CsCl-type cobalt monoaluminide | HSE06 | cell length a 2.877 Å; vs experiment: a = 2.86 Å
orthorhombic gadolinium scandium oxide | r2SCAN | cell length a 5.747 Å | b 7.942 Å | unit cell dimension c 5.478 Å; vs experiment: a = 5.742, b = 7.926, c = 5.482 Å (diffraction, on the paper's own axes)